Mn2Co (I4/mmm, tetragonal) by r²SCAN -> largest spin moment within a sphere 3.40 μB
CaYMo2O8 (I-4, tetragonal) by r2SCAN+U -> largest spin moment within a sphere 0.46 μB
CaCm2S4 (I-42d) by r²SCAN -> largest spin moment within a sphere 6.71 μB, mean spin splitting in the top 1 eV of filled states 0.052 eV, mean spin splitting in the bottom 1 eV of empty states 0.012 eV, best other order less best altermagnet 2.9 meV per magnetic atom
Sr4MnN4 (P-1, triclinic) by r²SCAN -> largest spin moment within a sphere 1.45 μB
Tl2VIBr5 (Imm2) by r2SCAN+U+rVV10 -> largest spin moment within a sphere 1.10 μB
6H-BaTcO3 (P63/mmc) by r²SCAN -> largest spin moment within a sphere 1.46 μB, mean spin splitting in the top 1 eV of filled states 0.017 eV, mean spin splitting in the bottom 1 eV of empty states 0.010 eV, best other order less best altermagnet 51 meV per magnetic atom
ScFe6Sn6 (P6/mmm) by r²SCAN -> largest spin moment within a sphere 2.70 μB, best other order less best altermagnet -302 meV per magnetic atom
Mg2RuO4 (P4122, tetragonal) by r²SCAN -> largest spin moment within a sphere 1.22 μB, best other order less best altermagnet -123 meV per magnetic atom
NiCrSe4 (C2/m, monoclinic) by r2SCAN+rVV10 -> largest spin moment within a sphere 2.66 μB
ZnCoP2O7 (P-1, triclinic) by r2SCAN+U -> largest spin moment within a sphere 2.62 μB
TaV2O6 (P1, triclinic) by r2SCAN+U -> largest spin moment within a sphere 1.46 μB
Ba3FeO4 (R-3c, rhombohedral) by r2SCAN+U -> largest spin moment within a sphere 3.17 μB
FeCoB2 (Pmc21, orthorhombic) by r²SCAN -> largest spin moment within a sphere 1.76 μB, best other order less best altermagnet -37 meV per magnetic atom
TlScVCl6 (P-31c, trigonal) by r2SCAN+U+rVV10 -> largest spin moment within a sphere 2.48 μB
MnMoSe4 (P-6m2, hexagonal) by r2SCAN+rVV10 -> largest spin moment within a sphere 2.99 μB
Fr2NiCrS4 (P-1) by r2SCAN+rVV10 -> largest spin moment within a sphere 1.82 μB
CaMnOS (P63mc, hexagonal) by r²SCAN -> largest spin moment within a sphere 3.67 μB, best other order less best altermagnet -114 meV per magnetic atom
sodium tetrachlorocobaltate (Na2CoCl4) (Pnma, orthorhombic) by r2SCAN+U -> largest spin moment within a sphere 2.59 μB, best other order less best altermagnet -0.4 meV per magnetic atom
Li4Y3UTe8 (R-3m, rhombohedral) by r2SCAN+rVV10 -> largest spin moment within a sphere 2.77 μB
Y5Fe2S2 (Cmcm, orthorhombic) by r²SCAN -> largest spin moment within a sphere 2.38 μB
La5Cu5O13 (P4/m) by r²SCAN -> largest spin moment within a sphere 0.63 μB
Rb2Co2PdS4 (C2/m) by r²SCAN -> largest spin moment within a sphere 1.07 μB
V(CN2)F (Cmcm, orthorhombic) by r2SCAN+rVV10 -> largest spin moment within a sphere 1.50 μB
MgPa2S5 (Pbam, orthorhombic) by r²SCAN -> largest spin moment within a sphere 0.66 μB, best other order less best altermagnet -16 meV per magnetic atom
C5H5ClCuN2O3 (C2/c) by r2SCAN+rVV10 -> largest spin moment within a sphere 0.64 μB, best other order less best altermagnet -0.4 meV per magnetic atom
BaMg2MnTe4 (Cmcm) by r2SCAN+rVV10 -> largest spin moment within a sphere 4.19 μB
ThCr2Si2-type RbCo2Se2 (I4/mmm, tetragonal) by r²SCAN -> largest spin moment within a sphere 2.08 μB [experimental value: ordered moment 0.59 μB (single crystal, for Co, SQUID-VSM magnetisation)]
Co(CH4N2S)2(SCN)2 (P-1, triclinic) by r2SCAN+rVV10 -> largest spin moment within a sphere 2.41 μB
Ru2O5 (C2/c, monoclinic) by r²SCAN -> largest spin moment within a sphere 0.96 μB, mean spin splitting in the top 1 eV of filled states 0.087 eV, mean spin splitting in the bottom 1 eV of empty states 0.10 eV, largest spin polarisation of a current 32 %, best other order less best altermagnet 1.4 meV per magnetic atom
TiCrGeC (P-3m1) by r²SCAN -> largest spin moment within a sphere 2.06 μB
Ba3Mn2V4O14F2 (C2/m) by r2SCAN+U -> largest spin moment within a sphere 4.24 μB
InTiIrO6 (P42nm, tetragonal) by r²SCAN -> largest spin moment within a sphere 0.77 μB, best other order less best altermagnet -31 meV per magnetic atom